Simulation summary

## Ba2TiPbO6 (Amm2), +1.5% biaxial strain in the (001) plane, other dimensions held
DFT-r2SCAN results
average nearest-neighbor distance: 2.143 angstrom
min. Ti–1NN distance: 1.836 angstrom
maximum first-shell bond length around titanium: 1.955 angstrom

## rhombohedral zinc germanium nitride (R3m)
DFT-PBEsol results
remark: without LO-TO splitting
maximum zone-center phonon frequency (no LO-TO splitting): 782 cm-1
measured: ZnGeN2 (Pna21): highest zone-centre phonon = 785.9 cm⁻¹ (single crystal, polarized micro-Raman)

## orthorhombic NbCoCu (Imma), +2.4% uniaxial strain along [001]
DFT-PBEsol results
DOS within ~0.2 eV of EF: 1.290 states/eV per atom
DOS spin polarization near EF: 1.73 %
maximum spin magnetic moment on a single atom: 0.063 μB
energy difference ΔE with respect to the unstrained lattice: 4.173 meV atom⁻¹
uniaxial stress (+ tensile, − compressive): 4.486 GPa

## rhombohedral digallium tritelluride (R3̄m)
r2SCAN+rVV10 results
computed bandgap energy: 0.00 eV
measured: Ga2Te3 (sphalerite, F-43m): band gap = 1.35 eV (298 K)

## Ba3Hf2SnO9 (Cmmm), at 10 GPa
DFT-PBE results
computed bandgap energy: 4.21 eV

## CuInCr2Se6 (R3)
LAK results
DOS within ~0.2 eV of EF: 0.374 states/eV per atom
DOS spin polarization near EF: 59.95 %
maximum spin magnetic moment on a single atom: 2.947 μB

## Zr3SiO8 (Amm2)
DFT-PBEsol results
remark: doubtful
hole eff. mass (directional harmonic avg.): 2.453 mₑ

## orthorhombic ordered Ta₀.₅Nb₀.₅P (Imm2)
DFT-PBE results
ΔEf: -1.01 eV atom⁻¹

## defect chalcopyrite cadmium gallium selenide (I4̄), +0.75% biaxial strain in the (110) plane
SCAN results
computed lowest direct bandgap: 1.763 eV
measured: unstrained CdGa2Se4 (I-4): smallest direct gap = 2.41 eV (direct, optical absorption)

## rhombohedral RuCoNi₂ (R3̄m)
LAK results
computed bandgap energy: 0.00 eV

## cubic gallium(III) arsenide, -1.5% biaxial strain in the (110) plane
DFT-PBE results
lowest q = 0 optical phonon frequency ν_opt (minus sign if imaginary): 255.6 cm-1

## hexagonal ordered InGa₀.₅Al₀.₅O₃ (P6̄m2), +1.6% uniaxial strain along [0001]
DFT-PBE results
computed bandgap energy: 1.56 eV